Simulation summary

B2NAs (P-4m2), -0.5% uniaxial strain along [001] by PET-OMat-S (machine-learned potential) => volume 9.7 Å³/atom
HfTiSi<sub>2</sub> (P2<sub>1</sub>/m) by MACE-MPA-0 (machine-learned potential) => volume 16.0 Å³/atom
Mn<sub>4</sub>HgO<sub>8</sub> (C2/m) by DFT (PBE) => volume 18.6 Å³/atom
NbW<sub>3</sub>Se<sub>8</sub> (Pmm2), -3% [100] uniaxial strain by r2SCAN+D3(BJ) => volume 20.4 Å³/atom
HfGeSi (Fdd2), at 1.5 GPa by DFT (PBE) => volume 16.9 Å³/atom
WMoAl4 (F222) by SevenNet-l3i5 (machine-learned potential) => volume 15.5 Å³/atom
Cu<sub>2</sub>SnF<sub>6</sub> (P-31m) by DFT (PBE) => volume 13.5 Å³/atom
ScAlO3 (R3c), -3.6% uniaxial strain along [0001] by SevenNet-l3i5+D3(BJ) (machine-learned potential) => volume 9.6 Å³/atom; vs experiment: unstrained ScAlO3 (Pnma): volume 9.30 Å³/atom (293 K, diffraction)
SiC (P3m1) by r2SCAN+rVV10 => volume 11.0 Å³/atom; vs experiment: SiC (R3m): volume 10.35 Å³/atom (diffraction)
Ru<sub>2</sub>HgSi (P4/mmm), +1.2% [110] uniaxial strain by PET-MAD-S 1.6 (machine-learned potential) => volume 14.6 Å³/atom
rutile SnO<sub>2</sub> by DFT (PBEsol) => volume 12.6 Å³/atom; vs experiment: volume 11.92 Å³/atom (diffraction)
γ-Ge3N4 (Fd-3m) by DFT (PBEsol) => volume 10.0 Å³/atom
HfCrN<sub>2</sub> (P4/mmm) by r2SCAN meta-GGA => volume 10.6 Å³/atom
In2Ga2P3Sb (Amm2), -0.8% uniaxial strain along [100] by DFT-LDA => volume 24.4 Å³/atom
WSe<sub>3</sub> (Cmcm) by DFT (PBEsol) => volume 29.9 Å³/atom
Hf<sub>2</sub>CN (R-3m), (0001) in-plane biaxial strain of +0.5% by DFT (PBEsol) => volume 11.9 Å³/atom
CSi<sub>7</sub> (R3) by MACE-MPA-0 (machine-learned potential) => volume 15.8 Å³/atom
olivine-type LiCdPO<sub>4</sub>, -0.75% [100] uniaxial strain by DFT (PBEsol) => volume 11.5 Å³/atom; vs experiment: unstrained LiCdPO4 (Pna21): volume 11.54 Å³/atom (diffraction)
BaSrHfTaO6 (F-43m) by DFT (PBE) => volume 14.1 Å³/atom
HfNb<sub>7</sub>C<sub>2</sub>N<sub>6</sub> (Pmm2) by PET-MAD-S 1.6 (machine-learned potential) => volume 11.0 Å³/atom
HfSi (P6<sub>3</sub>/mmc), at 6 GPa by DFT (PBE) => volume 19.2 Å³/atom; vs experiment: HfSi (Pnma) at ambient pressure: volume 16.97 Å³/atom (diffraction)
LaMn<sub>2</sub>F<sub>8</sub> (I-42m) by PBE+U => volume 14.0 Å³/atom
Li<sub>4</sub>Br<sub>3</sub>Cl (Pm-3m) by PET-OMAD-S (machine-learned potential) => volume 19.0 Å³/atom
C (R-3m), +0.5% [11-20] uniaxial strain by rVV10 => volume 9.1 Å³/atom; vs experiment: unstrained C (Fd-3m): volume 5.67 Å³/atom (293 K, diffraction)